tetragonal Na2CdTiO4 (space group I-4) by SevenNet-l3i5+D3(BJ) (machine-learned potential) → Voigt–Reuss–Hill shear modulus 19.99 GPa, modulus of elasticity (Hill average) 54.56 GPa, elastic modulus C11 87.61 GPa, elastic modulus C12 53.86 GPa, elastic modulus C13 61.52 GPa, elastic modulus C33 76.66 GPa
trigonal ordered Hg0.25Zn0.75Se0.75Te0.25 (space group P3m1) by PBEsol → elastic modulus C44 18.59 GPa, ν (Hill average) 0.325, isotropic aggregate V_P 3.692 km/s, S-wave velocity of the polycrystalline material 1.878 km/s, Debye temperature derived from elastic moduli 213.5 K
monoclinic FeAsS4 (space group C2/m) by r2SCAN+rVV10 (remark: not the ground state) → volumetric mass density 3.884 g/cm3, mean nearest-neighbour distance 2.295 angstrom, lattice parameter a 11.47 angstrom, b-axis lattice constant 3.328 angstrom, length of lattice vector c 5.882 angstrom, conventional-cell β 99.51 deg
tetragonal InAuSn (space group I4/mmm) by vdW-DF3-opt2 → atomic volume 23 Å^3/atom
rhombohedral ordered In0.6Al0.4P (space group R3m) by PBEsol → S-wave velocity of the polycrystalline material 3.044 km/s, Debye temperature derived from elastic moduli 353.7 K
tetragonal Ba2LaTaO6 (space group I4/m) by RS-DDH → computed E_gap 5.7 eV
trigonal MgScTi (space group P3m1) by PBEsol (remark: without LO-TO splitting) → highest phonon wavenumber at q = 0 (without LO–TO splitting) 251 cm⁻¹
Mg3ZnO4 (space group Imm2), at 8 GPa by WC → computed direct gap E_g,dir 2.943 eV
trigonal Ga3Al3TeSe2S3 (space group P31m) by r2SCAN+D3(BJ) → atomic volume 24 Å^3/atom
rhombohedral NaBiSe2 (space group R-3m) by PBEsol → atomic volume 26 Å^3/atom
HfZr5N6 (space group P-6m2) by r2SCAN → room-temperature resistivity 20 micro-ohm cm
Ta2O5 (space group Cmmm), at 4.5 GPa by LDA → atomic volume 13 Å^3/atom; vs measured: Ta2O5 (Pmmm) at ambient pressure: volume 12.73 Å³/atom (diffraction)
GaNbO4 (space group I-4) by PBEsol → ΔH_f -2.3 eV per atom
Zn2GeO4 (space group Cmmm) by PBEsol+D3(BJ) (remark: doubtful: it includes the strain energy of another functional's geometry) → ΔH_f -1.6 eV per atom
tetragonal CaFe2Si2 (space group I4/mmm) by r2SCAN → atomic volume 16 Å^3/atom
YScAl2N4 (space group C2/m) by PBEsol → bulk modulus B 201 GPa
Na2HgGeSSe3 (space group Cm) by HSE06 → hole effective mass (harmonic mean over directions) 0.990 mₑ
monoclinic Y2C3N6 (space group C2/m) by r2SCAN (remark: without LO-TO splitting) → highest phonon wavenumber at q = 0 (without LO–TO splitting) 2105 cm⁻¹
hexagonal F (space group P6_3/m), at 2 gigapascals by GW (G0W0@PBEsol) → computed direct gap E_g,dir 10.29 eV
tetragonal Mg5O2Te3 (space group I-4m2) by r2SCAN → hole effective mass (harmonic mean over directions) 0.553 mₑ
BaMgAgGe2 (space group I-4m2) by HISS+SOC → D(E) averaged from about 0.2 eV below to about 0.2 eV above E_F 0.220 states/eV per atom
TlPF6 (space group R-3) by DD-RSH-CAM → computed direct gap E_g,dir 9.757 eV
cubic Sc3Zr (space group Pm-3m) by WC (remark: doubtful) → average v_F 1.872 10⁵ m/s
double perovskite Ba2ZnWO6, biaxial ε_∥ = +2.4%, (110) plane by r2SCAN+SOC → atomic volume 14 Å^3/atom; vs measured: unstrained Ba2ZnWO6 (Fm-3m): volume 13.37 Å³/atom (diffraction)